Formula	Space group	Case	experimental value	Theory	Remark	Result
Al<sub>2</sub>SeS	-	neutral sulfur vacancy (V<sub>S</sub>) in a sheet, 36 atoms/cell	-	PBE+D3	-	theoretical widest band gap in the vicinity of the Fermi level 1.270 eV; theoretical energy of the lowest unoccupied state relative to the highest occupied state 1.270 eV
rhombohedral Sc<sub>3</sub>InAlN<sub>5</sub>	R3m	oxygen dopant on a nitrogen site (O<sub>N</sub>) (site 5 of 5), 6.67% O doping	-	GGA-PBEsol	-	theoretical widest band gap in the vicinity of the Fermi level 0.580 eV; theoretical energy of the lowest unoccupied state relative to the highest occupied state 0.000 eV
AlN	F-43m	-	band gap = 5.34 eV (zinc blende, indirect)	PBE+D4	-	theoretical widest band gap in the vicinity of the Fermi level 3.304 eV; theoretical energy of the lowest unoccupied state relative to the highest occupied state 3.304 eV
Mg3Zn5O8	P3m1	-	-	HSE06@PBE	-	theoretical widest band gap in the vicinity of the Fermi level 3.110 eV; theoretical energy of the lowest unoccupied state relative to the highest occupied state 3.110 eV
hexagonal WMoO<sub>4</sub>	P-6m2	-	-	HSE03	-	theoretical widest band gap in the vicinity of the Fermi level 0.798 eV; theoretical energy of the lowest unoccupied state relative to the highest occupied state 0.798 eV
rhombohedral titanium cobalt antimonide	R3m	-2% biaxial strain in the (111) plane, indexed on the ordered cell	-	GGA-PBE	-	theoretical widest band gap in the vicinity of the Fermi level 1.045 eV; theoretical energy of the lowest unoccupied state relative to the highest occupied state 1.045 eV
monoclinic SnGe<sub>3</sub>Si<sub>2</sub>N<sub>8</sub>	Pm	-	-	HSE06@PBE	-	theoretical widest band gap in the vicinity of the Fermi level 3.363 eV; theoretical energy of the lowest unoccupied state relative to the highest occupied state 3.363 eV
orthorhombic Sc<sub>3</sub>InN<sub>4</sub>	Pmmm	neutral nitrogen vacancy (V<sub>N</sub>) (site 2 of 3), 32 atoms/cell	-	DFT-LDA	-	theoretical widest band gap in the vicinity of the Fermi level 0.257 eV; theoretical energy of the lowest unoccupied state relative to the highest occupied state 0.000 eV
triclinic Sc<sub>2</sub>Sb<sub>4</sub>Se<sub>6</sub>Te<sub>3</sub>	P1	-	-	HSEsol	-	theoretical widest band gap in the vicinity of the Fermi level 1.041 eV; theoretical energy of the lowest unoccupied state relative to the highest occupied state 1.041 eV
tetragonal Li<sub>5</sub>Cl<sub>4</sub>Br	I4/mmm	neutral antisite bromine on the chlorine sublattice (Br<sub>Cl</sub>) (site 2 of 2), 50 atoms/cell	-	GGA-PBEsol	-	theoretical widest band gap in the vicinity of the Fermi level 5.723 eV; theoretical energy of the lowest unoccupied state relative to the highest occupied state 5.723 eV
calcite-type gallium orthoborate	R-3c	germanium dopant on a boron site (Ge<sub>B</sub>), site fraction 1/8	-	GGA-PBE	-	theoretical widest band gap in the vicinity of the Fermi level 2.943 eV; theoretical energy of the lowest unoccupied state relative to the highest occupied state 0.070 eV
monoclinic Cs<sub>2</sub>HgS<sub>2</sub>	P2<sub>1</sub>/c	-	-	r²SCAN	-	theoretical widest band gap in the vicinity of the Fermi level 2.657 eV; theoretical energy of the lowest unoccupied state relative to the highest occupied state 2.657 eV
monoclinic Sb<sub>2</sub>AsPO<sub>10</sub>	C2	-	-	PBE0@PBE	-	theoretical widest band gap in the vicinity of the Fermi level 4.575 eV; theoretical energy of the lowest unoccupied state relative to the highest occupied state 4.575 eV
rhombohedral Cu<sub>3</sub>TaSe<sub>3</sub>S	R3m	titanium dopant on a tantalum site (Ti<sub>Ta</sub>), site fraction 1/4	-	rev-vdW-DF2	-	theoretical widest band gap in the vicinity of the Fermi level 1.586 eV; theoretical energy of the lowest unoccupied state relative to the highest occupied state 0.000 eV
scheelite-type LuVO4	I41/a	neutral O vacancy, 24-atom cell	undoped LuVO4 (I41/amd): band gap = 3.8 eV (single crystal)	AM05	-	theoretical widest band gap in the vicinity of the Fermi level 1.821 eV; theoretical energy of the lowest unoccupied state relative to the highest occupied state 0.000 eV
monoclinic BiSb<sub>3</sub>SeTe<sub>5</sub>	Cm	-	-	HSE06@PBE	-	theoretical widest band gap in the vicinity of the Fermi level 0.506 eV; theoretical energy of the lowest unoccupied state relative to the highest occupied state 0.506 eV
zinc blende aluminium phosphide	-	zinc dopant on an aluminum site (Zn<sub>Al</sub>), site fraction 1/16	undoped AlP (F-43m): band gap = 2.45 eV (300 K)	DFT-LDA	-	theoretical widest band gap in the vicinity of the Fermi level 1.491 eV; theoretical energy of the lowest unoccupied state relative to the highest occupied state 0.000 eV
monoclinic SiGe	Pm	antimony dopant on a germanium site (Sb<sub>Ge</sub>) (site 4 of 6), 8.33% Sb doping	Si0.5Ge0.5 (alloy, amorphous): optical gap = 1.45 eV (film, hydrogenated a-Si,Ge:H, about 50 at.% Ge, glow discharge, Tauc plot)	r²SCAN+rVV10	-	theoretical widest band gap in the vicinity of the Fermi level 0.698 eV; theoretical energy of the lowest unoccupied state relative to the highest occupied state 0.000 eV
GeBiInTe4	-	Zr substituting for Bi in a sheet, under +1% of biaxial strain in its plane, 1 in 4	-	r²SCAN+rVV10	-	theoretical widest band gap in the vicinity of the Fermi level 0.424 eV; theoretical energy of the lowest unoccupied state relative to the highest occupied state 0.000 eV
In2GaAlO6	R3	neutral Ga-on-In antisite (site 1 of 2), 40-atom cell	-	AM05	-	theoretical widest band gap in the vicinity of the Fermi level 1.844 eV; theoretical energy of the lowest unoccupied state relative to the highest occupied state 1.844 eV
orthorhombic lithium chloride	Immm	with +1.6% equibiaxial strain applied parallel to (110)	unstrained LiCl (NaCl structure, Fm-3m): band gap = 9.5 eV (approximate value)	HSE06@PBE	-	theoretical widest band gap in the vicinity of the Fermi level 7.647 eV; theoretical energy of the lowest unoccupied state relative to the highest occupied state 7.647 eV
2H-tungsten(IV) selenide	-	neutral antisite selenium on the tungsten sublattice (Se<sub>W</sub>), +1% biaxial strain in the (0001) plane, 24-atom supercell	WSe2 (P63/mmc): band gap = 1.2 eV (n-type)	HSEsol	-	theoretical widest band gap in the vicinity of the Fermi level 0.437 eV; theoretical energy of the lowest unoccupied state relative to the highest occupied state 0.000 eV
Rb3As5O9	P31m	-	-	TPSS	-	theoretical widest band gap in the vicinity of the Fermi level 3.301 eV; theoretical energy of the lowest unoccupied state relative to the highest occupied state 3.301 eV
zinc orthosilicate phase II	-	-	Zn2SiO4 (willemite, R-3): band gap = 5.4 eV	HSE06@PBE	-	theoretical widest band gap in the vicinity of the Fermi level 4.479 eV; theoretical energy of the lowest unoccupied state relative to the highest occupied state 4.479 eV
tetragonal Li<sub>2</sub>Be<sub>2</sub>GeS	P4mm	neutral sulfur vacancy (V<sub>S</sub>), 24 atoms/cell	-	HSE	-	theoretical widest band gap in the vicinity of the Fermi level 0.448 eV; theoretical energy of the lowest unoccupied state relative to the highest occupied state 0.448 eV
trigonal Mo<sub>2</sub>SSe<sub>3</sub>	P3m1	neutral sulfur self-interstitial (S<sub>i</sub>), 24 atoms/cell	-	HSE06@PBE	-	theoretical widest band gap in the vicinity of the Fermi level 0.954 eV; theoretical energy of the lowest unoccupied state relative to the highest occupied state 0.954 eV
tetragonal GeSi<sub>5</sub>	I-4m2	antimony dopant on a silicon site (Sb<sub>Si</sub>) (site 3 of 3), site fraction 1/25	-	GGA-PBE	-	theoretical widest band gap in the vicinity of the Fermi level 0.548 eV; theoretical energy of the lowest unoccupied state relative to the highest occupied state 0.000 eV
wurtzite ZnS	P63mc	neutral S vacancy, 36-atom cell	undoped ZnS (2H, P63mc): band gap = 3.91 eV (2 K, gap at Gamma)	HSE	-	theoretical widest band gap in the vicinity of the Fermi level 3.414 eV; theoretical energy of the lowest unoccupied state relative to the highest occupied state 3.414 eV
monoclinic InGaAlP<sub>3</sub>	Cm	-	-	PBE0	-	theoretical widest band gap in the vicinity of the Fermi level 3.219 eV; theoretical energy of the lowest unoccupied state relative to the highest occupied state 3.219 eV
cadmium gallium oxide spinel	-	neutral cadmium vacancy (V<sub>Cd</sub>), 28 atoms/cell	undoped CdGa2O4 (Fd-3m): band gap = 3.5 eV (powder, diffuse reflectance)	HSE	doubtful	theoretical widest band gap in the vicinity of the Fermi level 1.343 eV
germanium(II) sulfide	-	sheet	-	GGA-PBEsol	-	theoretical widest band gap in the vicinity of the Fermi level 1.644 eV; theoretical energy of the lowest unoccupied state relative to the highest occupied state 1.644 eV
bixbyite indium sesquioxide	Ia-3	-	band gap = 2.9 eV (cubic bixbyite, indirect)	GGA-PBEsol	-	theoretical widest band gap in the vicinity of the Fermi level 1.013 eV; theoretical energy of the lowest unoccupied state relative to the highest occupied state 1.013 eV